Task: estimate the r²SCAN result for GaInZnZr (Pmmm).
Answer: volume 18.3 Å³/atom

Task: estimate the r²SCAN result for Zn2Ni3Mg (P4/mmm).
Answer: volume 12.3 Å³/atom

Task: estimate the r²SCAN result for Al2MnSe3S (P1).
Answer: volume 24.3 Å³/atom

Q: What does r²SCAN+rVV10 give for C10H6N2O4S (P-1)?
A: The volume is 10.3 Å³/atom.
Experimentally, it has a volume of 11.03 Å³/atom (293 K, diffraction).

Q: What does r²SCAN+rVV10 give for TlCuOsBr6 (P312)?
A: The volume is 29.7 Å³/atom.

Task: estimate the r²SCAN result for PuCeN2 (R-3m).
Answer: volume 15.7 Å³/atom

Q: What does r²SCAN give for VCrB4 (Immm)?
A: The volume is 7.9 Å³/atom.

Q: What does r²SCAN give for Cs2Pd3P4O14 (Cmc21)?
A: The volume is 17.1 Å³/atom.
In experiments on it, the volume is 16.75 Å³/atom (298 K, diffraction).